CoAs₂O₆ (space group P3̄1m) / r2SCAN meta-GGA (remark: not the ground state) / average volume per atom: 10 A^3/atom
RhGa (space group P213) / DFT (PBEsol) / average volume per atom: 14 A^3/atom [experimental value: RhGa (Pm-3m): volume = 13.55 Å³/atom (diffraction)]
H₂PbAlO₂F₃ (space group P1̄) / r2SCAN meta-GGA / average volume per atom: 11 A^3/atom [experimental value: volume = 11.03 Å³/atom (diffraction)]
Cs₂GeBr₄ClI (space group I4mm) / r2SCAN meta-GGA / average volume per atom: 36 A^3/atom
Al₂VO₅ (space group Cmcm) / r2SCAN meta-GGA / average volume per atom: 10 A^3/atom
wakefieldite (YVO₄) / MS2 / average volume per atom: 13 A^3/atom [experimental value: volume = 13.28 Å³/atom (diffraction)]
TiPtAu (space group P4/nmm) / DFT (PBEsol) / average volume per atom: 16 A^3/atom
SrScIn (space group P4/nmm) / DFT (PBEsol) / average volume per atom: 31 A^3/atom
Zr₈SeS₃ (space group Imm2) / r2SCAN meta-GGA / average volume per atom: 21 A^3/atom
Ba4Ru4As3P (space group I4mm) / PET-OMat-S (machine-learned potential) / average volume per atom: 29 A^3/atom
ZrTaAlC (space group P63mc) / PET-MAD-S 1.6 (machine-learned potential) / average volume per atom: 16 A^3/atom
melilite-type Ba₂MgGe₂O₇ / r2SCAN meta-GGA / average volume per atom: 16 A^3/atom